Simulation summary

crystal & space group & system & functional & result & observed \\
\hline
InGa$_2$Al$_5$N$_8$ & C222, #21 & neutral hydrogen interstitial, 32-site supercell & DFT-r2SCAN & reflectance at 589 nm 10.14 %; refractive index at 589 nm 1.925; refractive index at 193 nm 2.902; extinction coefficient at 193 nm 0.848 & - \\
LaRuPdSi2 & I-4m2 & (100) surface, 10.3 Å film & DFT-PBEsol & surface energy 1.8 J/m2 & - \\
MgLaSn & I4/mmm & (100) surface, 6.8 Å film & DFT-PBEsol & work function 3.3 eV & - \\
Ga$_5$Al$_2$PAs$_6$ & I$\bar{4}$m2, #119 & neutral antisite phosphorus on the arsenic sublattice (site 2 of 3), 28-site supercell & PBE0 & theoretical widest gap near the Fermi level 2.383 eV; theoretical gap between filled and empty levels 2.383 eV & - \\
half-Heusler TiPtGe & - & - & DD-RSH-CAM & theoretical widest gap near the Fermi level 1.393 eV; theoretical gap between filled and empty levels 1.393 eV & - \\
magnesium boronitride & P4/mmm, #123 & - & evGW0@r2SCAN & theoretical widest gap near the Fermi level 1.025 eV; theoretical gap between filled and empty levels 1.025 eV & - \\
NpIn$_3$ & Pm$\bar{3}$m, #221 & - & DFT-PBEsol & largest spin moment on one atom 3.968 μB & ordered moment 1.5 μB (for Np, 4 K, Mössbauer spectroscopy) \\
TaNb4Cu4Si4 & I4/m & neutral Si vacancy, 26-atom cell, from the pure elements & PET-OMat-S (machine-learned potential) & defect formation energy 3.1 eV & - \\
ZrCuGa & F-43m & (110) surface, 10.5 Å film & DFT-r2SCAN & surface energy 2.1 J/m2 & - \\
V$_3$Te$_2$ & I4/mmm, #139 & - & r2SCAN+D3(BJ) & lattice constant a 3.270 Å; lattice constant c 17.68 Å & - \\
In$_3$Ga$_2$Al$_2$P$_7$ & R3m, #160 & neutral gallium monovacancy (site 1 of 2), 42-site supercell, all Δμ = 0 relative to the elemental phases & MACE-MPA-0 (machine-learned potential) & defect formation energy 2.7 eV & - \\
MoPt3 & P63/mmc & - & DFT-HSE06 & elastic constant C33 488.7 GPa; elastic constant C44 93.78 GPa; Poisson's ratio (Hill average) 0.331; longitudinal speed of sound in a polycrystal 4.878 km/s; transverse speed of sound in a polycrystal 2.452 km/s; elastic Debye temperature 331.6 K & - \\